LDA run on Hf7ZrC8 (No. 12), at p = 2.5 GPa finished: V/N = 11.9 A^3/atom
PET-MAD-S 1.6 (machine-learned potential) run on GeBiSbSe4 (No. 119) finished: V/N = 27.2 A^3/atom
PET-MAD-S 1.6 (machine-learned potential) run on wurtzite InN (P63mc) finished: V/N = 15.5 A^3/atom; vs observed: volume = 15.39 Å³/atom (diffraction)
PET-OMAD-S (machine-learned potential) run on HfOsSi (No. 189), uniaxially strained by +2.4% along [11-20] finished: V/N = 15.5 A^3/atom
MACE-MPA-0 (machine-learned potential) run on Bi2TiFeO6 (No. 38) finished: V/N = 16.0 A^3/atom
GGA-PBE run on CsPt2Se3 (No. 166), at p = 4 GPa finished: V/N = 26.3 A^3/atom
PET-MAD-S 1.6 (machine-learned potential) run on rhombohedral GeSe (R3m), +2% biaxial strain in the (0001) plane (remark: doubtful: it relaxed to a cell whose proportions differ from the given one's by over 8%) finished: V/N = 23.8 A^3/atom; vs observed: unstrained GeSe (Pnma): volume = 22.57 Å³/atom (diffraction)
PET-MAD-S 1.6 (machine-learned potential) run on wurtzite zinc telluride (No. 186) finished: V/N = 28.5 A^3/atom; vs observed: volume = 27.59 Å³/atom (diffraction)
GGA-PBE run on silicon carbide (SiC) (No. 166), uniaxially strained by -0.8% along [11-20] finished: V/N = 11.0 A^3/atom; vs observed: unstrained SiC (51-layer polytype, R3m): volume = 10.34 Å³/atom (diffraction)
GGA-PBEsol run on InAl7N8 (No. 8), uniaxially strained by +1.6% along [100] finished: V/N = 11.1 A^3/atom
PET-OMAD-S (machine-learned potential) run on ilmenite silver bismuthate, (0001) biaxial strain, ε = -2.4% finished: V/N = 14.3 A^3/atom; vs observed: unstrained AgBiO3 (R-3): volume = 14.81 Å³/atom (diffraction)
BLYP run on Li3Ag (No. 225) finished: V/N = 16.9 A^3/atom